formula & space group & case & method & remark & result & observed \\
\hline
Ni3Pd2 & R-3m & - & MACE-MPA-0 (machine-learned potential) & without LO-TO splitting & highest zone-center phonon frequency 266 cm-1 & - \\
La2IrCuSb4 & P-4m2 & - & GGA-PBE & - & density 8.290 g/cm³; mean distance to the nearest neighbour 2.963 Å; lattice constant a 4.502 Å; lattice constant c 10.09 Å; mean distance from the Ir site to its 4 nearest neighbours 2.668 Å & - \\
rhombohedral BiAlO3 & R3c & - & GGA-PBEsol & - & formation energy -2.17 eV/atom & - \\
Nb2OC & Imm2 & - & r²SCAN & doubtful: it includes the strain energy of another functional's geometry & formation energy -1.27 eV/atom & - \\
hcp Ag & P63/mmc & ε_biax = +2.4% in the (10-10) plane, all other strains zero & PET-OMat-S (machine-learned potential) & - & energy relative to the unstrained cell 11.31 meV/atom; mean in-plane stress, positive in tension 3.903 GPa & - \\
RhRu & P2/m & keeping the RuCo lattice & GGA-PBE & - & density of states within about 0.2 eV of the Fermi level 0.925 states/eV per atom & - \\
γ′-AlNi3 & Pm-3m & +0.8% uniaxial deformation along [001] & MEAM (force field) & - & energy relative to the unstrained cell 0.353 meV/atom; uniaxial stress, positive in tension 1.245 GPa & - \\
ZnMg2CdS3Se & Cm & -2.4% biaxial strain parallel to (001) & GLLB-SC & - & mean electron effective mass 0.24 m_e & - \\
TiZr2TaO8 & C2/m & - & GGA-PBEsol & - & volume 12.0 Å³/atom & - \\
Cd3SiS & P3m1 & - & GGA-PBEsol & - & formation energy 0.08 eV/atom & - \\
beta-Ge3N4 & - & ε_biax = +2% in the (0001) plane, all other strains zero & PBE0@PBE & - & theoretical smallest direct gap 3.434 eV & - \\
B4P3N & P-43m & - & PBE+D3 & - & volume 10.1 Å³/atom & - \\
RuV2CoO6 & R3 & -1% biaxial strain parallel to (0001) & MACE-MPA-0 (machine-learned potential) & - & volume 10.5 Å³/atom & - \\
Sn2Na & I4/mmm & keeping the NaIn2 lattice & PW91 & without LO-TO splitting & highest zone-center phonon frequency 126 cm-1 & - \\
wurtzite GaN & - & - & GGA-PBE & - & theoretical smallest direct gap 1.944 eV & band gap 3.39 eV (300 K) \\
rhombohedral Sb & - & - & PBE+D3 & - & volume 31.4 Å³/atom & volume 29.96 Å³/atom (4 K, diffraction) \\
TiSiC2 & P3m1 & on the lattice of ZrSiC2 & GW (G₀W₀@PBE) & - & theoretical band gap 1.69 eV & - \\
Sm-type Li & - & - & GGA-PBEsol & - & bulk modulus 14 GPa & Li (Im-3m): bulk modulus 11.6 GPa (300 K) \\
InCl & - & freestanding sheet & GGA-PBE & - & theoretical smallest direct gap 2.788 eV & - \\
InBeN & Cmce & - & GGA-PBEsol & - & theoretical band gap 0.00 eV & - \\
Hf3TaNb2C6 & P-3m1 & +1.2% biaxial strain in the (11-20) plane & GGA-PBE & - & density of states within about 0.4 eV of the Fermi level 0.299 states/eV per atom; energy relative to the unstrained cell 5.839 meV/atom; mean in-plane stress, positive in tension 7.024 GPa & - \\
ZnCdSSe & P3m1 & - & GGA-PBEsol & - & bulk modulus 63 GPa & - \\
NbW7 & P-4m2 & +0.8% uniaxial deformation along [100] & PET-OMat-S (machine-learned potential) & - & energy relative to the unstrained cell 1.537 meV/atom; uniaxial stress, positive in tension 3.536 GPa & - \\
ordered MgCl1.5Br0.5 & P3m1 & - & PBE+D3(BJ) & - & lowest optical phonon at the zone centre (negative if imaginary) 25.99 cm⁻¹; mean electronic relative permittivity 3.030 & - \\
rocksalt InN & - & - & rev-vdW-DF2 & - & volume 13.1 Å³/atom & InN (P63mc): volume 15.39 Å³/atom (diffraction) \\
PdCo & Pmmn & -0.75% biaxial strain parallel to (010) & GGA-PBEsol & - & net magnetic moment 1.05 μB/atom & unstrained PdCo (phase not stated): saturation moment per atom 1.16 μB \\
AlCuNb2 & Pmmm & - & BLYP & doubtful & mean Fermi velocity 3.444 10⁵ m/s & - \\
Cs2LiInCl6 & P4/mmm & - & MACE-MPA-0 (machine-learned potential) & doubtful: it relaxed to a cell whose proportions differ from the given one's by over 8%; without LO-TO splitting & highest zone-center phonon frequency 301 cm-1 & Cs2LiInCl6 (R-3m): highest zone-centre phonon 321 cm⁻¹ (powder, Raman) \\
ZrPbO3 & Amm2 & +3% biaxial strain parallel to (100) & PET-MAD-S 1.6 (machine-learned potential) & - & volume 15.2 Å³/atom & unstrained ZrPbO3 (Amm2): volume 14.36 Å³/atom (diffraction) \\
rhombohedral LaAlO3 & R-3c & - & PBE+D3(BJ) & without LO-TO splitting & highest zone-center phonon frequency 763 cm-1 & - \\
Ga8N5P3 & P3m1 & - & LDA & doubtful: it includes the strain energy of another functional's geometry & formation energy -0.35 eV/atom & - \\
ordered Ge1.5Sn1.5N4 & Pm & - & GGA-PBE & - & theoretical band gap 0.48 eV & - \\